DFT results

compound & space group & case & theory & computed lowest direct band-gap energy E$_{dir}$ [eV] & observed \\
\hline
ordered Sc$_{0.75}$Ga$_{0.25}$N & P4/mmm & - & GW (G0W0 from PBE) & 1.196 & - \\
ZnV2O6 & C2 & +2.25% biaxial strain in the (001) plane & PBE0 & 4.922 & unstrained ZnV2O6 (C2/m): smallest direct gap 2.6 eV (powder, diffuse reflectance) \\
K3NaCr2O8 & P-3m1 & at 1.5 GPa & revPBE & 2.952 & - \\
CdSnO$_{2}$ & P4mm & - & LDA+U & 1.023 & - \\